Computed values

- Mg2Cd2S3Se [P3m1]: DFT (PBE) V/N 25.9 Å3/atom
- 1T-PtSe2 [P-3m1, #164]: r²SCAN+rVV10 (remark: doubtful: it relaxed to a cell whose proportions differ from the given one's by over 8%) V/N 21.1 Å3/atom [lab value: volume 20.18 Å³/atom (diffraction)]
- Sr3FeGe5O14 [C2]: PBE+U V/N 13.9 Å3/atom
- BaCaSn2O6 [Fm-3m, #225]: DFT (PBE) V/N 14.0 Å3/atom